| Crystal | Symmetry | Functional | Remark | Result | experimental value |
|---|---|---|---|---|---|
| WAs2 | C2/m | PET-OMAD-S (machine-learned potential) | - | shear modulus (Hill average) 80.61 GPa; Young's modulus (Hill average) 204.9 GPa; Poisson's ratio (Hill average) 0.271; longitudinal speed of sound in a polycrystal 4.823 km/s; transverse speed of sound in a polycrystal 2.703 km/s; elastic Debye temperature 350.1 K | - |
| NbTiMo2 | Cmmm | PET-OMAD-S (machine-learned potential) | - | shear modulus (Hill average) 48.18 GPa; Young's modulus (Hill average) 133.0 GPa; Poisson's ratio (Hill average) 0.380; longitudinal speed of sound in a polycrystal 5.345 km/s; transverse speed of sound in a polycrystal 2.351 km/s; elastic Debye temperature 314.6 K | - |
| antifluorite K2O | Fm-3m | GGA-PBE | - | shear modulus (Hill average) 12.72 GPa; Young's modulus (Hill average) 33.14 GPa; elastic constant C11 62.97 GPa; elastic constant C12 10.64 GPa; elastic constant C44 7.48 GPa | - |
| InAl3P4 | P-43m | GGA-PBEsol | - | shear modulus (Hill average) 41.52 GPa; Young's modulus (Hill average) 106.5 GPa; elastic constant C11 118.7 GPa; elastic constant C12 63.03 GPa; elastic constant C44 54.30 GPa | - |
| AgCuAl2 | R3m | EAM (force field) | doubtful: it relaxed to a cell whose proportions differ from the given one's by over 8% | shear modulus (Hill average) 35.23 GPa; Young's modulus (Hill average) 95.47 GPa; elastic constant C11 166.3 GPa; elastic constant C12 88.63 GPa; elastic constant C13 78.34 GPa; elastic constant C33 165.0 GPa | - |
| AuAgIn | F-43m | PET-OMat-S (machine-learned potential) | - | shear modulus (Hill average) 0.59 GPa; Young's modulus (Hill average) 1.77 GPa; elastic constant C11 62.00 GPa; elastic constant C12 61.68 GPa; elastic constant C44 1.29 GPa; Poisson's ratio (Hill average) 0.495 | - |
| zinc blende GaSb | - | GGA-PBEsol | - | shear modulus (Hill average) 30.54 GPa; Young's modulus (Hill average) 76.50 GPa; elastic constant C11 80.21 GPa; elastic constant C12 37.08 GPa; elastic constant C44 38.56 GPa; Poisson's ratio (Hill average) 0.252 | shear modulus = 35.4 GPa (zincblende, isotropic polycrystal average), Young's modulus = 88 GPa (zincblende, isotropic polycrystal average), C11 = 88.39 GPa (single crystal, 298 K), C12 = 40.2 GPa (300 K), C44 = 43.22 GPa (zinc blende, single crystal, 296 K, ultrasound), Poisson's ratio = 0.3 (sphalerite) |
| 2H-AgCoO2 | - | PET-OMAD-S (machine-learned potential) | - | shear modulus (Hill average) 63.40 GPa; Young's modulus (Hill average) 169.8 GPa; elastic constant C11 304.1 GPa; elastic constant C12 105.8 GPa; elastic constant C13 99.76 GPa; elastic constant C33 373.0 GPa | - |
| PdNiSi4 | P4/mmm | MACE-MPA-0 (machine-learned potential) | - | shear modulus (Hill average) 22.35 GPa; Young's modulus (Hill average) 63.64 GPa; elastic constant C11 175.4 GPa; elastic constant C12 113.0 GPa; elastic constant C13 121.7 GPa; elastic constant C33 188.3 GPa | - |
| Au2PdIn | P3m1 | PET-OMAD-S (machine-learned potential) | - | shear modulus (Hill average) 24.71 GPa; Young's modulus (Hill average) 69.56 GPa; elastic constant C11 131.2 GPa; elastic constant C12 105.1 GPa; elastic constant C13 133.1 GPa; elastic constant C33 217.4 GPa | - |
| YGaN2 | P-4m2 | PET-MAD-S 1.6 (machine-learned potential) | - | shear modulus (Hill average) 43.01 GPa; Young's modulus (Hill average) 117.0 GPa; elastic constant C11 237.0 GPa; elastic constant C12 69.41 GPa; elastic constant C13 123.2 GPa; elastic constant C33 158.2 GPa | - |
| LiF | Fm-3m | DFT-LDA | - | shear modulus (Hill average) 62.28 GPa; Young's modulus (Hill average) 150.8 GPa; elastic constant C11 159.4 GPa; elastic constant C12 50.57 GPa; elastic constant C44 68.15 GPa; Poisson's ratio (Hill average) 0.211 | shear modulus = 48.5 GPa, Young's modulus = 110 GPa, C11 = 113.97 GPa (NaCl type, single crystal, 298 K), C12 = 46 GPa (cubic, single crystal, 298 K), C44 = 63.6 GPa (single crystal), Poisson's ratio = 0.225 |
| YAg2 | I4/mmm | PET-OMAD-S (machine-learned potential) | - | shear modulus (Hill average) 33.95 GPa; Young's modulus (Hill average) 89.69 GPa; elastic constant C11 103.0 GPa; elastic constant C12 76.26 GPa; elastic constant C13 61.99 GPa; elastic constant C33 148.6 GPa | - |
| TlYS2 | R-3m | PET-OMAD-S (machine-learned potential) | - | shear modulus (Hill average) 27.67 GPa; Young's modulus (Hill average) 70.09 GPa; elastic constant C11 88.49 GPa; elastic constant C12 26.64 GPa; elastic constant C13 32.94 GPa; elastic constant C33 88.64 GPa | - |
| YScGaN3 | P3m1 | GGA-PBEsol | - | shear modulus (Hill average) 81.13 GPa; Young's modulus (Hill average) 213.8 GPa; elastic constant C11 348.6 GPa; elastic constant C12 140.6 GPa; elastic constant C13 100.7 GPa | - |
| pyrite-type FeTe2 | - | GGA-PBEsol | - | shear modulus (Hill average) 89.51 GPa; Young's modulus (Hill average) 213.3 GPa; elastic constant C11 267.9 GPa; elastic constant C12 39.02 GPa; elastic constant C44 75.90 GPa; Poisson's ratio (Hill average) 0.192 | - |